Calculated properties

DFT-HSE06 predicts that MoO2 (space group P63/mmc) has a calculated band gap of 1.09 eV.
DFT-HSE06 gives ErScNb2Ru4 (space group P4/mmm) (remark: 4f levels left out) a calculated band gap of 0.00 eV.
DFT-HSE06 predicts that Te2 Tl1 Y1 (space group No. 166) has a calculated band gap of 1.01 eV.
DFT-HSE06 predicts that Fe2 S1 Se3 (space group No. 4) has a calculated band gap of 1.57 eV.
DFT-HSE06 predicts that Cs1 F3 Pb1 (space group No. 46) has a calculated band gap of 5.06 eV.
DFT-r2SCAN gives Ca3 Cd1 O4 (space group No. 139) a calculated band gap of 2.45 eV.
PBE0 predicts that B1 Lu1 O3 (space group No. 190) has a calculated band gap of 6.53 eV.
r2SCAN+U gives Mg3 O4 Ti1 (space group No. 139) a calculated band gap of 1.21 eV.
HSE06+D3 predicts that 2H epsilon-GaSe has a calculated band gap of 1.68 eV. In the lab, it shows a band gap of 2.0 eV (300 K).
DD-RSH-CAM with spin-orbit coupling predicts that Al4 In1 Sb5 (space group No. 82) has a calculated band gap of 1.55 eV.
r2SCAN+U gives Fe5O6 (space group Cmc21) a calculated band gap of 0.65 eV.
DFT-HSE06 predicts that B6 Ba1 N4 O4 (space group No. 15) has a calculated band gap of 5.99 eV.